Simulation summary

[r2SCAN+D3(BJ)] HfSn2Se6 (space group R-3), +1% biaxial strain in the (0001) plane: E(ε) − E(0) = 1.980 meV atom⁻¹, average in-plane normal stress (+ tensile, − compressive) = 1.215 GPa
[r2SCAN] tetragonal Ti-Mo compound Ti3Mo4 (space group I4/mmm), -1.6% isotropic strain within the (001) plane: lattice parameter a = 3.091 Å, lattice constant c = 22.98 Å, mass per unit volume = 7.976 g/cm^3, average nearest-neighbor distance = 2.686 Å, shortest Ti–neighbor distance in the first coordination shell = 2.719 Å, distance from Ti to its farthest first-shell neighbor = 3.509 Å
[SevenNet-l3i5 (machine-learned potential)] triclinic Mn-Ni-Au compound MnNi4Au (space group P-1) (remark: not the ground state): volume = 12.4 A^3/atom
[r2SCAN] Ti2CuAl2 (space group R3m): lattice parameter a = 2.876 Å, lattice constant c = 32.95 Å, mass per unit volume = 4.503 g/cm^3, average nearest-neighbor distance = 2.698 Å, shortest Al–neighbor distance in the first coordination shell = 2.574 Å, distance from Al to its farthest first-shell neighbor = 2.876 Å
[rVV10] monoclinic C6H10F6N2Si (space group P2/c), under 8 GPa pressure: average electron effective mass = 1.58 m₀
[HSE06] rhombohedral Sr-Ca-Pt-Pd compound SrCa3Pt2Pd (space group R3m), R3m-type order, 50% pairs of dissimilar atoms: density of states within about 0.4 eV of the Fermi energy = 0.267 states/eV per atom
[PBEsol+SOC] cubic Hf-Ag-Zn compound HfAgZn2 (space group Fm-3m), constrained to the LaAgZn2 lattice: density of states within about 0.2 eV of the Fermi energy = 0.528 states/eV per atom, ⟨v_F⟩ = 5.136 10⁵ m/s, Voigt–Reuss–Hill shear modulus = 12.66 GPa, E_Hill = 33.68 GPa, c11 = 41.48 GPa, c12 = 28.81 GPa
[r2SCAN] tetragonal V-Ag compound VAg8 (space group I4/mmm), ↑↓↑↓ spin stacking of (001) planes: density of states within about 0.4 eV of the Fermi energy = 0.468 states/eV per atom, maximum spin magnetic moment on a single atom = 2.709 Bohr magnetons
[rev-vdW-DF2] tetragonal La-Cd-In compound LaCdIn5 (space group P4/mmm) (remark: doubtful): density of states within about 0.2 eV of the Fermi energy = 0.387 states/eV per atom
[evGW@r2SCAN] C6H8B2O4 (space group P-1), +1.2% biaxial strain in the (010) plane: calculated energy gap = 6.53 eV
[HSE12] tetragonal zirconium gallium silicide Zr4GaSi (space group I422): calculated energy gap = 0.00 eV
[DD-RSH-CAM] Cs2TaOBr5 (space group I4mm): calculated lowest direct bandgap = 4.747 eV
[OFR2] rhombohedral Cu-In-Sn-Bi compound Cu3InSnBi (space group R3) (remark: doubtful): density of states within about 0.2 eV of the Fermi energy = 0.459 states/eV per atom
[rev-vdW-DF2] tetragonal cobalt nickel nitride Co4Ni4N (space group I4/mmm), +3.6% [001] uniaxial strain: magnetic moment = 0.80 μ_B/atom
[LDA] tetragonal Ru-Co compound Ru3Co2 (space group I4/mmm): volume = 11.9 A^3/atom
[MS-PBEl] trigonal hafnium tantalum selenide HfTaSe4 (space group P-3m1), +1.5% isotropic strain within the (0001) plane: density of states within about 0.2 eV of the Fermi energy = 0.408 states/eV per atom
[r2SCAN] tetragonal Mo-Pt-Cu compound MoPt2Cu (space group I4/mmm): mass per unit volume = 15.88 g/cm^3, average nearest-neighbor distance = 2.712 Å, lattice parameter a = 3.835 Å, lattice constant c = 7.817 Å, ⟨d_NN⟩ (Pt site, 12-fold coordination) = 2.729 Å
[SOGGA] tetragonal tantalum iron phosphide Ta4FeP (space group P4/mcc), (001) biaxial strain, ε_∥ = +2.4%, ε_⊥ = 0: density of states within about 0.4 eV of the Fermi energy = 0.863 states/eV per atom
[PBEsol] tetragonal Fe-Co-Pt compound Fe5Co4Pt (space group P4/mmm), +3.6% [001] uniaxial strain: density of states within about 0.2 eV of the Fermi energy = 0.795 states/eV per atom, spin polarization P close to the Fermi level = -57.81 %, maximum spin magnetic moment on a single atom = 2.784 Bohr magnetons, E(ε) − E(0) = 5.131 meV atom⁻¹, uniaxial stress (tension positive) = 4.162 GPa
[LDA] hexagonal Co-Cu-Pd compound Co10CuPd (space group P-6m2): density of states within about 0.4 eV of the Fermi energy = 1.052 states/eV per atom, spin polarization P close to the Fermi level = -37.42 %, maximum spin magnetic moment on a single atom = 1.683 Bohr magnetons
[r2SCAN] Au2InGaTe4 (space group I-42m): volume = 31.7 A^3/atom
[HSE12s] TaW6Cu (space group P4/mmm): calculated energy gap = 0.00 eV
[HSE06] monoclinic cobalt nickel germanide CoNiGe2 (space group P21/m): volume = 12.6 A^3/atom
[LDA] monoclinic vanadium cadmium oxide V4Cd5O12 (space group C2/c), constrained to the V4Mn5O12 lattice: magnetic moment = 0.28 μ_B/atom
[PBEsol] RbYO2 (space group R-3m), +1.12% shear strain between [11-20] and [1-100]: average nearest-neighbor distance = 2.439 Å, shortest O–neighbor distance in the first coordination shell = 2.293 Å, distance from O to its farthest first-shell neighbor = 2.306 Å
[r2SCAN] Lu3CP (space group Cmcm): formation energy per atom = -0.98 eV per atom
[M05-2X] InAl5PAs5 (space group P3m1): calculated energy gap = 3.81 eV
[r2SCAN] tetragonal Co-Pd compound CoPd4 (space group I4/mmm), spin-parallel state: calculated energy gap = 0.00 eV
[PET-OMat-S (machine-learned potential)] monoclinic Cr-Mg-Al compound Cr3Mg4Al4 (space group Cm): volume = 17.2 A^3/atom
[vdW-DF2] orthorhombic-I ZrO2 (space group Pbca): calculated lowest direct bandgap = 3.821 eV; vs lab value: ZrO2 (monoclinic, P21/c): smallest direct gap = 5.3 eV (electron energy loss spectroscopy)
[PET-OMat-S (machine-learned potential)] orthorhombic Fe-Pt-Ni compound Fe4Pt3Ni (space group Pmmm): bulk modulus K = 168 GPa
[PBEsol] monoclinic ordered In0.25Ga0.5Al0.25As (space group Pm), -1.5% [100] uniaxial strain (remark: doubtful: the gap is so narrow that the bands may be inverted): average electron effective mass = 0.03 m₀